Simulation summary

Calculations on SiGe (R$\bar{3}$m) (under biaxial strain of +1% in the (10$\bar{1}$0) plane) with Tersoff (force field) (remark: without LO-TO splitting) yield an ω$_{max}$(Γ) of 500 1/cm. As measured, Si0.5Ge0.5 (diamond-type random alloy, Fd-3m) has a highest zone-centre phonon of 490 cm⁻¹ (film, 300 K, Raman scattering).

With DFT-PBEsol, we obtain for marcasite-type OsAs$_2$ (remark: without LO-TO splitting) an ω$_{max}$(Γ) of 322 1/cm.